{"formula": "Tl3Mg2SbS6", "sg": "C2/m", "xc": "DFT-HSE06", "calculated minimum direct energy gap [eV]": 0.62, "calculated band gap with SOC [eV]": 0.52, "calculated minimum direct band gap with spin-orbit coupling [eV]": 0.58}
{"formula": "C14H18Br2HgN2", "sg": "P-1, triclinic", "xc": "DFT-HSE06", "calculated minimum direct energy gap [eV]": 4.61, "calculated band gap with SOC [eV]": 4.56, "calculated minimum direct band gap with spin-orbit coupling [eV]": 4.56}
{"formula": "HfSnO4", "sg": "Cmmm, orthorhombic", "xc": "DFT-HSE06", "calculated minimum direct energy gap [eV]": 4.12, "calculated band gap with SOC [eV]": 4.12, "calculated minimum direct band gap with spin-orbit coupling [eV]": 4.12}
{"formula": "AgNbO(SeO3)2", "sg": "Cmcm, orthorhombic", "xc": "DFT-HSE06", "calculated minimum direct energy gap [eV]": 2.88, "calculated band gap with SOC [eV]": 2.84, "observed": "band gap 3.12 eV (powder, 295 K, diffuse reflectance)"}
{"formula": "CdSnVF6", "sg": "P-31c, trigonal", "xc": "r2SCAN+U", "calculated minimum direct energy gap [eV]": 1.30, "calculated band gap with SOC [eV]": 1.22}
{"formula": "GaTeS3", "sg": "P21/c, monoclinic", "xc": "r2SCAN+rVV10", "calculated minimum direct energy gap [eV]": 0.38, "calculated band gap with SOC [eV]": 0.33}
{"formula": "Bi2MnCrO6", "sg": "P1, triclinic", "xc": "DFT-HSE06", "calculated minimum direct energy gap [eV]": 2.21, "calculated band gap with SOC [eV]": 2.03}
{"formula": "RbK3Te2", "sg": "P-4m2", "xc": "DFT-HSE06", "calculated minimum direct energy gap [eV]": 2.93, "calculated band gap with SOC [eV]": 2.69, "calculated minimum direct band gap with spin-orbit coupling [eV]": 2.72}
{"formula": "C10H8F5O4Re", "sg": "P-1, triclinic", "xc": "DFT-HSE06", "calculated minimum direct energy gap [eV]": 3.33, "calculated band gap with SOC [eV]": 3.25, "calculated minimum direct band gap with spin-orbit coupling [eV]": 3.28}
{"formula": "C3H13Cl2N3OPt", "sg": "P-1, triclinic", "xc": "r2SCAN+rVV10", "calculated minimum direct energy gap [eV]": 2.28, "calculated band gap with SOC [eV]": 2.12}
{"formula": "TlHoTe2", "sg": "R-3m, rhombohedral", "xc": "DFT-HSE06", "remark": "4f levels left out", "calculated minimum direct energy gap [eV]": 1.97, "calculated band gap with SOC [eV]": 0.83, "calculated minimum direct band gap with spin-orbit coupling [eV]": 1.76}
{"formula": "CsAg2IrCl8", "sg": "P-1, triclinic", "xc": "DFT-HSE06", "calculated minimum direct energy gap [eV]": 0.19}
{"formula": "10H-silicon carbide", "sg": "P3m1, trigonal", "xc": "DFT-HSE06", "calculated minimum direct energy gap [eV]": 4.12, "calculated band gap with SOC [eV]": 2.90, "observed": "SiC (3C, F-43m): smallest direct gap 6.0 eV (298 K); SiC (phase not stated): band gap 2.3 eV (298 K, one of two polymorphs)"}
{"formula": "Cs2Ge3Br8", "sg": "C2/m", "xc": "DFT-HSE06", "calculated minimum direct energy gap [eV]": 3.50, "calculated band gap with SOC [eV]": 3.40}
{"formula": "RbPbBr3 (rubidium lead bromide)", "sg": "Pnma, orthorhombic", "xc": "DFT-HSE06", "calculated minimum direct energy gap [eV]": 3.76, "calculated band gap with SOC [eV]": 3.11, "calculated minimum direct band gap with spin-orbit coupling [eV]": 3.24}
{"formula": "LiScSeS", "sg": "R3m, rhombohedral", "xc": "DFT-HSE06", "calculated minimum direct energy gap [eV]": 3.16, "calculated band gap with SOC [eV]": 1.99, "calculated minimum direct band gap with spin-orbit coupling [eV]": 3.04}
{"formula": "TlAs4O6Br", "sg": "P6/mmm, hexagonal", "xc": "DFT-HSE06", "calculated minimum direct energy gap [eV]": 4.69, "calculated band gap with SOC [eV]": 4.33, "calculated minimum direct band gap with spin-orbit coupling [eV]": 4.64}
{"formula": "ZnNiTiO4", "sg": "P4122, tetragonal", "xc": "DFT-HSE06", "calculated minimum direct energy gap [eV]": 3.97}
{"formula": "SrCaLaBiO6", "sg": "Pc, monoclinic", "xc": "DFT-HSE06", "calculated minimum direct energy gap [eV]": 4.16, "calculated band gap with SOC [eV]": 3.96, "calculated minimum direct band gap with spin-orbit coupling [eV]": 4.17}
{"formula": "WMo2Te2Se2S2", "sg": "P3m1, trigonal", "xc": "DFT-HSE06", "calculated minimum direct energy gap [eV]": 0.43, "calculated band gap with SOC [eV]": 0.12, "calculated minimum direct band gap with spin-orbit coupling [eV]": 0.25}
{"formula": "LuVF6", "sg": "C2/m", "xc": "DFT-HSE06", "calculated minimum direct energy gap [eV]": 3.64}
{"formula": "C18H15FO", "sg": "Pc, monoclinic", "xc": "DFT-HSE06", "calculated minimum direct energy gap [eV]": 4.55, "calculated band gap with SOC [eV]": 4.55}
{"formula": "K3NaTe2O8", "sg": "P-3m1", "xc": "DFT-HSE06", "calculated minimum direct energy gap [eV]": 4.51, "calculated band gap with SOC [eV]": 4.51, "calculated minimum direct band gap with spin-orbit coupling [eV]": 4.51}
{"formula": "rocksalt rubidium bromide", "xc": "DFT-HSE06", "calculated minimum direct energy gap [eV]": 5.53, "calculated band gap with SOC [eV]": 5.36, "calculated minimum direct band gap with spin-orbit coupling [eV]": 5.36, "observed": "band gap 7.2 eV, band gap 7.4 eV (rocksalt)"}